Calculated properties

With r2SCAN, we obtain for AlSb [#216] a V/N of 29.5 A^3/atom. Experimentally, AlSb (F-43m) has a volume of 28.86 Å³/atom (diffraction).

With PBE+D3, we obtain for CsCu2Br3 [#63] (remark: doubtful: it relaxed to a cell whose proportions differ from the given one's by over 8%) a V/N of 29.6 A^3/atom. In the lab, CsCu2Br3 (Cmcm) shows a volume of 29.52 Å³/atom (diffraction).

With PBEsol, we obtain for filled skutterudite LaFe4P12 ((001) biaxial strain, ε = +0.5%) a V/N of 13.8 A^3/atom. When unstrained LaFe4P12 (Im-3) is measured, the volume is 14.13 Å³/atom (diffraction).

Calculations on Ti2RuAl [#123] with PBEsol yield a V/N of 14.8 A^3/atom.